[DFT-PBEsol] B₂CaNi₃ (space group P6/mmm, hexagonal): E_form = -0.38 eV per atom
[HSE06 with spin-orbit coupling] OSb₂Sr₄ (space group I4mm, tetragonal): calculated bandgap energy = 1.38 eV
[DFT (r2SCAN)] AcGaO₃ (space group Pm3̄m, cubic): density = 9.33 g/cc, E_hull (compound itself excluded from the hull) = -43 meV/atom, E_coh = 5.94 eV per atom
[DFT (r2SCAN)] Hf3NiPt2 (space group Pnma), (110) surface, no spin: work function Φ = 3.88 eV
[r2SCAN+rVV10] C₉F₂KNb₂Sc₄Zr₄ (space group R3̄m, rhombohedral): E_form = -1.26 eV per atom
[r2SCAN+rVV10] Hf₃Se₅Te (space group P31m, trigonal): bulk modulus = 32 GPa
[r2SCAN+rVV10] AgAl₂NaSe₄ (space group I4̄, tetragonal): density = 4.14 g/cc, E_hull (compound itself excluded from the hull) = 15 meV/atom, E_coh = 3.77 eV per atom
[hybrid DFT (HSE06)] X1 phase yttrium monosilicate: calculated smallest direct band-gap energy Eg,dir = 6.70 eV [measured: Y2SiO5 (C2/c): optical gap = 6.69 eV (8 K)]